Computed values

hybrid DFT (HSE06) gives BiAlO3 (P4mm) a computed bandgap energy of 2.96 eV.
r2SCAN+rVV10 predicts that Ag1 Sr2 (No. 139) has a computed bandgap energy of 0.00 eV.
Experiment gives HgSe (F-43m) a band gap of 0.0 eV (zero-gap material). hybrid DFT (HSE06) gives cinnabar-type HgSe a computed bandgap energy of 1.25 eV.
hybrid DFT (HSE06) predicts that K1 N3 (No. 12) has a computed bandgap energy of 5.58 eV.
r2SCAN+rVV10 predicts that Mg2 O6 Sc1 Ta1 (No. 155) has a computed bandgap energy of 4.12 eV.
hybrid DFT (HSE06) predicts that B2 Se6 Sr3 (No. 167) has a computed bandgap energy of 2.99 eV.
hybrid DFT (HSE06) predicts that Ac1 Al2 La1 O6 (No. 123) has a computed bandgap energy of 5.12 eV.
Experimentally, O3 Sr1 Ti1 (perovskite, Pm-3m) has a band gap of 3.27 eV. GW (G0W0 from r2SCAN) gives O3 Sr1 Ti1 (No. 160) a computed bandgap energy of 3.76 eV.
Measurements on NiI2 (R-3m) find an optical gap of 1.25 eV (charge-transfer gap). hybrid DFT (HSE06) predicts that CdCl2-type NiI$_{2}$ (No. 166) has a computed bandgap energy of 2.35 eV.
DFT (r2SCAN) gives Ba1 Ga1 K1 Ni1 (No. 63) a computed bandgap energy of 0.00 eV.
hybrid DFT (HSE06) predicts that Au1 Cu2 Se4 Ta1 (No. 111) has a computed bandgap energy of 2.06 eV.
Experimentally, AgAlGeSe4 (phase not stated) has an optical gap of 2.02 eV (298 K). DFT (r2SCAN) gives AgAlGeSe4 (I-4) a computed bandgap energy of 1.88 eV.
hybrid DFT (HSE06) gives Cu2SiSeS2 (Imm2) a computed bandgap energy of 1.26 eV.
Experimentally, Sr2ScO3F (K2MgF4-type layered perovskite, I4/mmm) has a band gap of 5.38 eV (powder, diffuse reflectance spectroscopy). hybrid DFT (HSE06) predicts that Sr2ScO3F (I4mm) has a computed bandgap energy of 5.22 eV.
hybrid DFT (HSE06) predicts that Ba1 Cs3 F5 (No. 187) has a computed bandgap energy of 7.31 eV.
G0W0 with spin-orbit coupling gives Au1 Bi1 F8 Pb1 (No. 82) a computed bandgap energy of 4.95 eV.
DD-r2SCANH with spin-orbit coupling gives Cl1 N1 O2 Rb2 (No. 38) a computed bandgap energy of 7.35 eV.
hybrid DFT (HSE06) predicts that P2 Ra2 Se6 (No. 166) has a computed bandgap energy of 1.77 eV.
hybrid DFT (HSE06) predicts that Cl4 K2 Zn1 (No. 62) has a computed bandgap energy of 5.96 eV.
hybrid DFT (HSE06) gives Ge1 H1 La1 Mg1 (No. 129) a computed bandgap energy of 0.00 eV.
hybrid DFT (HSE06) predicts that Mn1 Na1 Sb1 (No. 129) has a computed bandgap energy of 1.28 eV.
hybrid DFT (HSE06) gives La13 O36 Sc11 (No. 2) a computed bandgap energy of 5.73 eV.
hybrid DFT (HSE06) gives Li1 Na1 O4 S1 (No. 82) a computed bandgap energy of 7.45 eV.
DFT (r2SCAN) predicts that F5 Rb1 Ti1 (No. 83) has a computed bandgap energy of 4.65 eV.